Computed values

crystal	space group	case	functional	ΔH$_{f}$ [eV per atom]	experimental value
trigonal La$_{3}$Ir$_{5}$Si	P$\bar{3}$m1	-	GGA-PBE	-0.77	-
tetragonal RbCaN	P4/nmm	-	r²SCAN	-0.32	-
monoclinic LiCuMn$_{2}$N$_{2}$	Pm	-	r²SCAN	-0.23	-
tetragonal EuNi$_{2}$Si$_{2}$	I4/mmm	-	GGA-PBE	-0.71	-
orthorhombic Na$_{2}$Hg$_{2}$O$_{3}$	Imm2	-	r²SCAN	-0.92	-
rutile HfO$_{2}$	-	no spin	GGA-PBE	-3.43	HfO2 (phase not stated): formation enthalpy = -1094 kJ/mol
orthorhombic NiTcO$_{2}$(OH)$_{2}$	Fdd2	-	r²SCAN	-1.34	-
tetragonal ZrMn$_{4}$As$_{2}$	P4$_{2}$/mnm	-	r²SCAN	-0.45	-
tetragonal CsYb$_{2}$Br$_{5}$	I4/mcm	-	r²SCAN+rVV10	-2.16	-
cubic perovskite BaZrO$_{3}$	-	-	PBE0	-3.45	formation enthalpy = -1780 kJ/mol (298 K, Barin's thermochemical tables)
tetragonal RbCuMgS$_{2}$	I$\bar{4}$m2	-	r²SCAN	-1.20	-
monoclinic Mn$_{2}$Hg$_{15}$O$_{3}$	C2/m	-	r²SCAN	-0.46	-